DFT results

Calculations on V3AlO6 (space group R3) (+2.4% [0001] uniaxial strain) with DFT (PBE) yield a cell volume per atom of 9.9 A^3/atom.
With EAM (force field), we obtain for FeAu2Ni (space group P4/mmm) a cell volume per atom of 14.1 A^3/atom.
With r²SCAN+D3(BJ), we obtain for Nb2SSe2Te (space group P3m1) (ordered, space group P3m1, 8% unlike pairs) a cell volume per atom of 22.6 A^3/atom.
Calculations on Ga4PAs3 (space group I-42m) with r2SCAN meta-GGA yield a cell volume per atom of 22.1 A^3/atom.
Calculations on InGaNAs (space group R3m) with MACE-MPA-0 (machine-learned potential) yield a cell volume per atom of 19.5 A^3/atom.
Calculations on IrWO5 (space group Amm2) (+0.8% biaxial strain in the (001) plane) with DFT (PBE) yield a cell volume per atom of 13.6 A^3/atom.
Calculations on PtLiF6 (space group R-3) (+1.5% equibiaxial strain in (0001)) with PET-OMat-S (machine-learned potential) yield a cell volume per atom of 13.6 A^3/atom.
With MACE-MPA-0 (machine-learned potential), we obtain for NbSiC2 (space group P3m1) a cell volume per atom of 12.5 A^3/atom.
With DFT (PBEsol), we obtain for AlInS3 (space group R-3c) a cell volume per atom of 19.0 A^3/atom.
Calculations on Heusler InAg2Li with MACE-MPA-0 (machine-learned potential) yield a cell volume per atom of 18.3 A^3/atom. As measured, it has a volume of 17.72 Å³/atom (diffraction).
With DFT (PBEsol), we obtain for ZrGeSiN4 (space group Cm) a cell volume per atom of 10.9 A^3/atom.
Calculations on Ga3AlB4N4P4 (space group P-6m2) (+2% equibiaxial strain in (0001)) with PET-OMat-S+D3(BJ) (machine-learned potential) yield a cell volume per atom of 15.1 A^3/atom.
With DFT (PBEsol), we obtain for BiAgSeTe (space group R3m) (+2.4% equibiaxial strain in (11-20)) a cell volume per atom of 32.4 A^3/atom.
Calculations on ZrHfAs4 (space group Pmn2_1) (+3% equibiaxial strain in (100)) with DFT-LDA yield a cell volume per atom of 18.8 A^3/atom.
Calculations on SnAg2Au (space group P-6m2) with r2SCAN meta-GGA yield a cell volume per atom of 19.5 A^3/atom.
Calculations on antiperovskite MgCNi3 (under 6 GPa pressure) with DFT (PBEsol) yield a cell volume per atom of 10.4 A^3/atom.